First-principles data

## InAlO3 (indium aluminum oxide) [No. 161]
DFT (PBE) results
elastic modulus C33: 246.4 GPa
elastic modulus C44: 85.13 GPa

## K2AgAs (potassium silver arsenide) [No. 63], As-site Sn, 25% Sn
DFT (r2SCAN) results
unit-cell edge length a: 10.07 Å
cell parameter along the b axis: 8.041 Å
lattice parameter c: 6.172 Å
⟨d⟩ from the doped site to its 2 NNs: 2.698 Å
ΔV/V (per-atom volumes): 5.004 %

## Mo3ReS8 [Pmm2], neutral S vacancy (site 4 of 4), 24-atom cell, from the pure elements
TPSS results
remark: doubtful: it includes the strain energy of another functional's geometry
defect formation enthalpy ΔHf: 1.63 eV

## PdIn2Cu3Ag3Co3 [No. 156]
DFT (PBEsol) results
density of states N(E) averaged over approximately EF ± 0.4 eV: 0.683 states/eV per atom
spin polarization ratio near the Fermi energy: -47.15 %
highest spin magnetic moment among all atomic sites: 1.579 μB
ΔH_mix relative to CoAgCuIn (P3m1) and CoAgCuPd (P3m1): -31.61 meV atom⁻¹

## CoCuInSb (cobalt copper indium antimonide) [No. 31], In-site Mg, 1 in 8
DFT (PBE) results
density of states N(E) averaged over approximately EF ± 0.4 eV: 0.617 states/eV per atom

## ScInN2 [P3m1]
PET-OMAD-S (machine-learned potential) results
incompressibility: 102 GPa

## PbSiGe18 [No. 6]
DFT (PBEsol) results
ΔH_mix relative to SiGe9 (R3m) and PbGe9 (R3m): 0.326 meV atom⁻¹

## 3R-molybdenum diselenide
PET-MAD-S 1.6+D3(BJ) (machine-learned potential) results
incompressibility: 42 GPa
observed: MoSe2 (2H, P63/mmc): bulk modulus 45.7 GPa (high-pressure X-ray diffraction)

## Sn6C5Ge [P3m1]
DFT (PBEsol) results
density of states N(E) averaged over approximately EF ± 0.4 eV: 0.159 states/eV per atom

## NiAuAg6In4 intermetallic [No. 8]
PET-OMat-S (machine-learned potential) results
incompressibility: 78 GPa

## La5Sn3Cl (lanthanum tin chloride) [No. 193]
MACE-MPA-0 (machine-learned potential) results
V/N: 31.2 A^3/atom
observed: volume 30.57 Å³/atom (diffraction)

## SrNi2As2 [I4/mmm], (101) surface, 11.6 Å film
DFT (PBE) results
surface energy σ: 0.69 J/m^2

## HgAg2SiTe4 [No. 121], (100) facet, 6.3 Å film
rev-vdW-DF2 results
electron affinity (EA): 4.09 eV

## Mo3TaS5Se3 [No. 6], S-site Cl (site 3 of 5), 10% Cl
vdW-DF-cx results
remark: doubtful
density of states N(E) averaged over approximately EF ± 0.4 eV: 0.150 states/eV per atom

## ZrSn2Se6 (zirconium tin selenide), nanosheet
DFT (PBEsol) results
IP: 5.83 eV

## chalcopyrite MgSnAs2 [I-42d], (110) surface, 8.6 Å film
PBE+D3 results
electron affinity (EA): 4.25 eV

## ordered ZnS0.75Se0.25 [No. 156], S-site P (site 1 of 3), 1 in 12
DFT-LDA results
unit-cell edge length a: 3.780 Å
lattice parameter c: 12.55 Å
⟨d⟩ from the doped site to its 4 NNs: 2.275 Å
ΔV/V (per-atom volumes): -0.046 %

## Mg2ZnS3 [Immm], neutral Zn interstitial, 30-atom cell
r2SCAN0 results
calculated largest gap near EF: 2.092 eV
calculated electronic gap between occupied and empty levels: 1.002 eV

## CoNiGe4 [R-3m], neutral Ge-on-Co antisite, 24-atom cell
optB88-vdW results
density of states N(E) averaged over approximately EF ± 0.4 eV: 0.382 states/eV per atom

## GeBiSbTe4, neutral Ge monovacancy in a sheet, 28-atom cell
DFT (PBEsol) results
calculated largest gap near EF: 0.371 eV
calculated electronic gap between occupied and empty levels: 0.000 eV

## RuIrO4 (ruthenium iridium oxide) [No. 113]
TPSS results
density of states N(E) averaged over approximately EF ± 0.4 eV: 0.476 states/eV per atom

## In2CS [No. 160], In-site Ti (4-fold site), 1 in 14
DFT (PBEsol) results
remark: doubtful
net spin magnetisation per cell: 0.926 μB

## GaAlAs2 [P3m1], (11-20) surface, 10.0 Å film
PET-OMat-S+D3(BJ) (machine-learned potential) results
surface energy σ: 0.82 J/m^2

## monoclinic cobalt monogermanide
DFT (PBEsol) results
remark: doubtful: it includes the strain energy of another functional's geometry
formation energy: -0.21 eV/atom